Simulation summary

We ran r2SCANh on Lu2Bi2O5Br2 [P-4m2, #115] and found that its atomic volume is 19 Å^3/atom.
We ran DFT (r2SCAN) on FeVN2 [P6_3/mmc, #194] and found that its atomic volume is 9 Å^3/atom.
When Mn5CH3 [Cmcm, #63] is calculated with DFT-PBEsol, the atomic volume is 7 Å^3/atom.
We ran DFT (r2SCAN) on NaSrSe2 [R-3m] (no spin) and found that its atomic volume is 28 Å^3/atom.
We ran r2SCAN+U on bismuth chromite (BiCrO3) [Cmcm, #63] and found that its atomic volume is 12 Å^3/atom. When BiCrO3 (C2/c) is measured, the volume is 11.77 Å³/atom (50 K, diffraction).
We ran DFT (r2SCAN) on Zr4Pt3Be2Si3 [Pm] and found that its atomic volume is 16 Å^3/atom.
We ran r2SCAN+rVV10 on BaSc2ZrSe6 [P312] and found that its atomic volume is 30 Å^3/atom.
We ran r2SCAN+rVV10 on K4Cu3Cl8 [I4/mmm, #139] and found that its atomic volume is 26 Å^3/atom.
When Mn2CoNi [Pm-3m, #221] is calculated with DFT (r2SCAN), the atomic volume is 12 Å^3/atom.
We ran DFT-PBE on Sb5As3O12 [P1, #1] and found that its atomic volume is 20 Å^3/atom.
We ran DFT (r2SCAN) on gadolinium tritelluride (GdTe3) [Cmcm, #63] and found that its atomic volume is 31 Å^3/atom.
We ran r2SCAN+rVV10 on Cs2InGaCl6 [Fm-3m] and found that its atomic volume is 30 Å^3/atom.